{"compound": "FeSe", "space_group": "#186", "experiment": "FeSe (P4/nmm): plasma energy 1.36 eV (film, in the basal plane, 300 K, infrared conductivity)", "method": "rev-vdW-DF2", "bare c-axis plasma frequency ωp,c [eV]": 2.738, "(ρλ)_avg over directions [10⁻¹⁶ Ω m²]": 15.19, "ab-plane ρ × λ [10⁻¹⁶ Ω m²]": 12.43, "(ρλ)_c [10⁻¹⁶ Ω m²]": 27.35}
{"compound": "ordered AlTe0.5Se0.5", "space_group": "#186", "method": "vdW-DF-C09", "CBM effective mass [m_0]": 0.42}
{"compound": "NbTaS5", "space_group": "#38", "method": "r2SCAN meta-GGA", "remark": "doubtful: it includes the strain energy of another functional's geometry", "formation energy [eV/atom]": -0.74}
{"compound": "ordered Hf0.25Ti0.75O2", "space_group": "#10", "system": "-1.5% (100) biaxial strain", "method": "PBE+U", "remark": "doubtful", "CBM effective mass [m_0]": 0.81}
{"compound": "In2Zr4BO", "space_group": "#164", "system": "under 8 GPa", "method": "DFT-LDA", "theoretical band gap [eV]": 0.00}
{"compound": "Cd4Mg2S3Se3", "space_group": "#156", "system": "under 6 GPa", "method": "DFT-LDA", "theoretical band gap [eV]": 0.97}
{"compound": "Hf2In2O7", "space_group": "#12", "method": "PBE0@PBE", "theoretical band gap [eV]": 4.89}
{"compound": "InYN2", "space_group": "#123", "method": "r2SCAN meta-GGA", "remark": "doubtful", "density of electronic states g(E) within roughly 0.2 eV on either side of the Fermi level [states/eV per atom]": 0.012}
{"compound": "cubic ZnS", "system": "+1.5% axial strain along [111] at fixed cross-section", "method": "DFT (PBEsol)", "⟨dNN⟩ [Å]": 2.330, "shortest Zn–neighbor distance in the first coordination shell [Å]": 2.330, "d_max from Zn to its first coordination shell [Å]": 2.339}
{"compound": "WTaTiSi6", "space_group": "#3", "system": "uniaxial strain ∥ [001]: +1.5%", "method": "DFT (PBEsol)", "theoretical band gap [eV]": 0.00}
{"compound": "Al3B5N8", "space_group": "#38", "system": "under 4 GPa", "method": "r²SCAN+D3(BJ)", "volume [A^3/atom]": 9.9}
{"compound": "RuNiCu3", "space_group": "I4mm", "method": "PET-OMat-S (machine-learned potential)", "remark": "without LO-TO splitting", "ω_max(Γ) [cm-1]": 258}
{"compound": "BaSrTi2O6", "space_group": "I4mm", "system": "-2% biaxial strain in the (100) plane", "experiment": "Ba0.5Sr0.5TiO3 (alloy, Pm-3m): optical gap 3.96 eV (film)", "method": "optB88-vdW", "theoretical band gap [eV]": 1.75}
{"compound": "ordered W0.5Mo0.5Te2", "system": "2D sheet", "method": "PBE0@PBE", "electron affinity [eV]": 3.07}
{"compound": "ordered In0.5Al0.5Sb", "space_group": "#115", "system": "uniaxial strain ∥ [100]: +1%", "method": "PBE0", "theoretical smallest valence-to-conduction band gap at the same k-point [eV]": 1.881}
{"compound": "AlFeBi2O6", "space_group": "#12", "system": "under 8 GPa", "method": "DFT (PBEsol)", "remark": "doubtful", "largest local magnetic moment (spin contribution) [μ_B]": 2.105}